GaN4TaZn2 in I-4, no. 82, carriers: electrons by a model fitted to full electron-phonon transport (PBEsol, on bands fitted to HSE06's, with spin-orbit coupling) → peak directionally averaged thermoelectric power factor for electrons, predicted by a model fit to full matrix elements 9.6 μW/(cm K²)
Pb5Pd2Te2 in R-3m, no. 166 by r2SCAN → ratio of the second-largest to the largest principal plasma energy 0.98, α_sol (flat surface) 30 %, T_vis (daylight, 10 nm thick film) 24 %, −ε1/ε2 at 250 nm 0.76, power reflection coefficient at 250 nm 49 %, variation of reflectance R with polarisation at 250 nm 2 points
TaGaAl2 in I4/mmm by PBEsol → ΔHf -0.32 eV per atom
O11V2W2 in C2/m, no. 12 by r2SCAN+U, harmonic → lowest ω_opt(Γ) (r2SCAN+U, < 0 if imaginary) 11 cm⁻¹, highest zone-centre mode frequency from r²SCAN+U, neglecting LO–TO splitting 1005 cm⁻¹, min ωph(q) over cell-doubling q (r2SCAN+U, < 0 if imaginary) -60 cm⁻¹, lowest phonon frequency ω_min in r2SCAN+U (negative if imaginary, otherwise set to 0) -60 cm⁻¹, highest r2SCAN+U phonon frequency 1092 cm⁻¹
Pd5Cu5B2 in F-43m by r2SCAN → volume per atom 12.1 Å³ per atom [lab value: volume 12.15 Å³/atom (293 K, diffraction)]
MgPtSi6 in R-3, no. 148 by r2SCAN → net spin moment 0.00 μB/atom
HfMoV in Imma, no. 74, (013) surface plane by r2SCAN → work function Φ 3.91 eV
Al3FeO6 in R3, no. 146, temperature: 300, grain: 20 by r2SCAN+U (remark: without scattering by spins) → maximum directional κL at 300 K from the r2SCAN+U phonon Boltzmann transport equation 18.94 W/m-K, orientation-averaged κph at 300 K with all elements monoisotopic (Boltzmann transport, r2SCAN with a Hubbard U correction) 18.55 W/m-K, κph,a (300 K, r2SCAN+U BTE) 18.28 W/m-K, b-axis lattice thermal conductivity κl at T = 300 K from Boltzmann transport theory at the r²SCAN+U level 18.28 W/m-K, phonon thermal conductivity in the c direction at 300 K from the BTE with r2SCAN+U force constants 18.94 W/m-K
V2Si4O11 in P1, temperature: 300 by Boltzmann equation in r2SCAN+U (remark: without scattering by spins) → r2SCAN+U BTE lattice thermal conductivity κ_lat at 300 K, averaged over x, y and z 9.43 W/m-K, smallest principal value of the r2SCAN+U lattice thermal conductivity tensor at 300 K 4.94 W/m-K, κ_lat anisotropy (most conductive over least conductive direction) at T = 300 K calculated with r2SCAN+U 2.6
Bi2CdTe4 in R-3m, temperature: 600, bands: hse06 by Boltzmann transport at a constant relaxation time (r2SCAN's bands fitted to HSE06's, with spin-orbit coupling) → Seebeck coefficient α (no doping, 600 K) -138 uV/K
Al2MgN4Si in I-42m, no. 121 by r2SCAN → G 120 GPa, elastic modulus 301 GPa
GaGd3O6 in Cmc21, no. 36 by Boltzmann equation in the hybrid HSE06 (remark: without scattering by spins) → HSE06 Boltzmann-transport lattice thermal conductivity anisotropy (highest/lowest direction) at 300 K 1.65, smallest eigenvalue of κ_lat (HSE06, phonon BTE, T = 300 K) 3.16 W/m-K, average lattice thermal conductivity at 300 K from the Boltzmann transport equation (HSE06) 4.14 W/m-K [lab value: thermal conductivity 3.2 W/(m K) (polycrystal, 98% dense, 295 K, laser flash)]
Al7BN8 in P3m1, no. 156 by r2SCAN → ion-clamped dielectric constant 4.33, lowest optical phonon frequency at Γ 228 cm⁻¹, highest phonon frequency at Γ with the non-analytical term correction 961 cm⁻¹, mean infrared-active phonon frequency 604 cm⁻¹
Ge2SSe in P21/m, no. 11 by r2SCAN+D4, without spin-orbit coupling, over all directions → conduction-band effective mass 0.44 m₀
Nd4O15Sr12 in Im-3m, no. 229, (310) surface plane by r2SCAN → E_surf 0.73 J/m^2
V4SiC2 in Cmcm by r2SCAN → ΔHf -0.61 eV per atom
garnet-type Li3O12Sm3Te2 by PBEsol → f-electron excitation energy to the unoccupied bands in the Hubbard-I approximation 6.7 eV
Hf2B2N in R-3m by r2SCAN → volume per atom 10.6 Å³ per atom
Fe2MnO6Tc in R3, no. 146 by r2SCAN+U → net spin moment 0.20 μB/atom
TaWSi4 in P4/nmm, (203) surface by r2SCAN → E_surf 2.38 J/m^2
Co2Si2Y in P4/nmm, no. 129 by r2SCAN → density 6.07 g/cm³, energy relative to competing phases 84 meV/atom, E_coh per atom 5.26 eV per atom, density of states at the Fermi level 0.75 per eV per atom
PdBe5 in F-43m, (211) surface by r2SCAN → E_surf 2.34 J/m^2
foordite (Nb2O6Sn) by HSE06 → computed minimum direct band gap 2.63 eV
Cu2Gd2La2MnO10 in P21/c, no. 14 by r2SCAN+U → compression modulus 146 GPa